Cu₂SiTe₂S (space group Cmc2₁) | r2SCAN | net magnetization: 0.00 Bohr magnetons per atom
BaNdGaO₄ (space group P2₁2₁2₁) | HSE06 with spin-orbit coupling where it matters, at 300 K (remark: without spin-orbit coupling) | n-type DOS effective mass md* at the HSE06 level: 0.52 m₀
LuGaO3 (space group P63cm), start: r²SCAN | GW (G0W0 from r2SCAN) | calculated band gap Eg: 5.21 eV
HfZr (space group P-6m2), (11-23)-oriented surface | r2SCAN | surface energy σ: 2.07 J m-2
CrTiSbO₆ (space group P4₂nm) | HSE06 | calculated Eg (direct): 3.42 eV | mass density: 5.53 g/cc | signed distance to the hull of all other phases (positive above): 12 meV per atom
NbW4 (space group R-3m), (11-20) surface | r2SCAN (remark: on (11−20), next to Nb and W) | activation barrier Ea for CO₂(ads) dissociation calculated with the r2SCAN functional: 0.13 eV | energy of dissociatively adsorbed CO₂ with adjacent fragments, using the r²SCAN functional: -3.26 eV
Zr₃GeN₂ (space group P6₃/mmc), Bᵢ center | r2SCAN | Eb of one added B atom: -0.61 eV | relaxation volume of one B interstitial: 2.0 Å^3 | difference in total cell magnetic moment (with minus without one interstitial B atom): 0.00 μB
CaLaCd₄ (space group Imm2) | r2SCAN | shear elastic modulus: 20 GPa | Young's modulus: 54 GPa
Cd₃Ga₂Te₆ (space group C2) | G0W0 with spin-orbit coupling | calculated band gap Eg: 1.55 eV
CuNbTe₂ (space group Pm), nonmagnetic calculation | r2SCAN+rVV10 | formation energy per atom: -0.30 eV/atom
HfTe₄ (space group P2₁/m) | HSE06 | formation energy per atom: -0.62 eV/atom
CaTaPd₆ (space group P4/mmm) | r2SCAN | shear elastic modulus: 71 GPa | Young's modulus: 184 GPa
Cs₃CaEu₄Mo₈O₃₂ (space group P1) | r2SCAN | compression modulus: 37 GPa
stannite-type copper magnesium tin selenide, (001)-oriented surface | r2SCAN+rVV10 | ionization potential (IP): 5.07 eV
BaAs2P (space group C2/m), (110) surface | r2SCAN | ionization potential (IP): 3.37 eV
BGGSe (BaGa₂GeSe₆) (space group P1) | HSE06 | calculated band gap Eg: 2.85 eV; vs experiment: BaGa2GeSe6 (R3): band gap 2.38 eV
LaAl₃O₆ (space group C2/c), Hᵢ center | r2SCAN, against HSE06's band edges | donor energy level below the bottom of the conduction band: 1.70 eV | acceptor charge transition level referenced to the VBM: 4.00 eV | depth of the defect's deepest level from the nearer band edge: 1.70 eV | formation energy of interstitial H⁺ with the Fermi level at the valence band maximum (H₂ gas reference): -2.54 eV
URuGa (space group P-62m) | PBEsol | shear elastic modulus: 31 GPa | Young's modulus: 86 GPa
YMg16Al12 (space group I-43m), (110) surface | r2SCAN | surface energy σ: 0.72 J m-2
skutterudite cobalt triarsenide (space group Im-3), Mgᵢ center | the study of a defect (r2SCAN, against HSE06's band edges) | ΔHf of the defect at EF = E_VBM + Eg/2 in its most favorable growth limit: 2.56 eV | interstitial formation energy at mid-gap (elemental reference): 1.44 eV
ThIr (space group Cmcm) | RPA on RPBE's orbitals, for r2SCAN's lowest face | γ_RPA: 1.40 J m-2
Cd₂ZnSe₃ (space group Imm2) | DD-r2SCANH with spin-orbit coupling | DD-r2SCANH minimum direct gap minus fundamental gap: 0.00 eV
Li₂MgCdP₂ (space group P-4m2) | r2SCAN+rVV10 | mass density: 3.23 g/cc | signed distance to the hull of all other phases (positive above): 1 meV per atom | E_coh per atom: 2.97 eV/atom
Ba₂Ca(BO₃)₂ (space group C2/m) | HSE06 | calculated band gap Eg: 5.90 eV